Computed values

| Compound | Symmetry | System | Method | Volume [Å³/atom] | lab value |
|---|---|---|---|---|---|
| trigonal Mo2SSe2Te | P3m1 | at 8 GPa | PBE+D3(BJ) | 18.1 | - |
| In2GaAlS6 | P-6m2 | at 2 GPa | DFT-PBEsol | 20.2 | - |
| TiP-type zirconium monophosphide | - | - | DFT-PBEsol | 18.1 | ZrP (Fm-3m): volume = 18.30 Å³/atom (diffraction) |
| tetragonal gallium aluminum phosphide Ga2AlP3 | I-4m2 | - | DFT-PBEsol | 20.2 | - |